DFT results

compound, symmetry, case, lab value, functional, remark, result
WMoO2S2, P-6m2, -, -, GGA-PBE, -, calculated band-gap energy 0.00 eV
anatase (titanium dioxide), -, +2% biaxial strain in the (001) plane, "unstrained TiO2 (anatase, I41/amd): smallest direct gap = 3.98 eV (experiment quoted from earlier work)", B3LYP, -, calculated direct band gap 4.139 eV
titanium orthosilicate, P2, -, -, r²SCAN, doubtful, hole effective mass mh* harmonically averaged over directions 2.254 m0
PtAgCuAl, Pmmm, -, -, r²SCAN, -, DOS within ~0.2 eV of EF 0.344 states/eV per atom; average Fermi velocity 7.750 10⁵ m/s
hafnium silicate, P2, "-2.25% uniaxial strain along [010], other dimensions held", -, GGA-PBE, doubtful, hole effective mass mh* harmonically averaged over directions 2.485 m0
SnGe3O8, P2, +2% uniaxial strain along [001], -, GGA-PBEsol, -, cell parameter a 4.411 Å; lattice parameter b 5.420 Å; lattice parameter c 5.010 Å; calculated density 6.444 g/cm³; mean NN distance 1.894 Å; smallest first-neighbour distance of oxygen 1.861 Å
rhodium disulfide, Pnnm, -, RhS2 (Pa-3): volume = 14.40 Å³/atom (diffraction), SevenNet-l3i5 (machine-learned potential), -, cell volume per atom 16.5 A^3/atom
CdZnP2S6, C2, -1% biaxial strain in the (001) plane, -, PBE+D3(BJ), -, effective mass of electrons 0.29 m0
ScAlN2, R-3m, -, -, HSE06+D3(BJ), -, calculated band-gap energy 1.62 eV
hafnium oxide, C2/m, -, HfO2 (phase not stated): band gap = 5.5 eV, r²SCAN, -, calculated band-gap energy 5.50 eV
Pd3Au3Sn2, R-3m, -, -, GGA-PBEsol, -, cell volume per atom 17.1 A^3/atom
NbW5, Cmmm, -, -, PET-OMAD-S (machine-learned potential), -, GH 106.1 GPa; polycrystalline Young's modulus (Hill) 281.3 GPa
Na3SbTe4, Pm-3m, on the lattice of Ag3SbTe4, -, GGA-PBEsol, -, mean NN distance 2.936 Å; mean distance d_avg of the 6 nearest atoms from the Na site 2.936 Å
Zr3Si3N8, R3, -, -, PET-OMAD-S (machine-learned potential), -, cell volume per atom 11.7 A^3/atom
WMoB4, P-3m1, -, -, GGA-PBE, -, DOS within ~0.4 eV of EF 0.286 states/eV per atom
2H-CuAlO2, P63/mmc, "-4.5% uniaxial strain along [0001], other dimensions held", -, GGA-PBEsol, -, lowest Γ-point phonon frequency excluding acoustic modes (imaginary reported as negative) 30.63 cm^-1
Nb2CN, Pmm2, -2% biaxial strain in the (100) plane, -, GGA-PBE, -, cell parameter a 2.887 Å; lattice parameter b 2.954 Å; lattice parameter c 5.099 Å; calculated density 8.087 g/cm³; mean NN distance 2.225 Å; smallest first-neighbour distance of nitrogen 2.231 Å
InGaAl2N4, P-42m, -, -, r²SCAN+D3(BJ), without LO-TO splitting, ω_max(Γ) 699 cm^-1
Mo4Cr2CN, P-3m1, -, -, GGA-PBE, doubtful, DOS within ~0.2 eV of EF 0.750 states/eV per atom
2H-copper indium oxide, P63/mmc, -1.6% biaxial strain in the (11-20) plane, unstrained CuInO2 (R-3m): volume = 13.60 Å³/atom (diffraction), GGA-PBE, -, cell volume per atom 14.1 A^3/atom
LaPt2GePb, Pmm2, -, -, PET-MAD-S 1.6 (machine-learned potential), -, cell volume per atom 21.8 A^3/atom
wurtzite GaAs, P63mc, -, "GaAs (sphalerite, F-43m): band gap = 1.42 eV (298 K)", GW (G0W0@PBE), -, calculated direct band gap 1.181 eV
Cu2ZnSiO4, P-3m1, -, -, rigid-ion Morse (force field), without LO-TO splitting, ω_max(Γ) 1098 cm^-1
Pb2HfTiO6, R3m, -, -, GGA-PBEsol, -, hole effective mass mh* harmonically averaged over directions 0.592 m0; total energy with respect to the P4/mmm structure -26.97 meV atom⁻¹
IrNi2Au, Pmmm, at 4.5 GPa, -, GGA-PBE, -, cell volume per atom 13.3 A^3/atom
W2Se3Te, P-3m1, P-3m1 order with 24% unlike pairs, -, PBE+D3(BJ), -, calculated band-gap energy 0.45 eV
Mn2P2S3Se3, R3, -, -, rev-vdW-DF2, -, cell parameter a 6.176 Å; lattice parameter c 19.40 Å; calculated density 3.925 g/cm³; mean NN distance 2.223 Å; smallest first-neighbour distance of phosphorus 2.057 Å; longest center-to-vertex distance in the P coordination polyhedron 2.223 Å
IrSTe, Cm, -, -, GGA-PBE, doubtful: it includes the strain energy of another functional's geometry, formation energy from the elements -0.19 eV per atom
ZnN4H8Br2, C2/m, "+2% biaxial strain in the (001) plane, other dimensions held", -, r²SCAN, -, effective mass of electrons 0.60 m0
Fe2Co2Ni, C2/m, at 2.5 GPa, -, EAM (force field), -, cell volume per atom 11.1 A^3/atom
SnGeSeTe, -, two-dimensional crystal, -, GGA-PBE, doubtful, ionisation energy 3.88 eV
GaAlN2, R3m, -, -, GGA-PBEsol, -, cell parameter a 3.139 Å; lattice parameter c 15.37 Å; calculated density 4.738 g/cm³; mean NN distance 1.905 Å; smallest first-neighbour distance of nitrogen 1.888 Å; longest center-to-vertex distance in the N coordination polyhedron 1.957 Å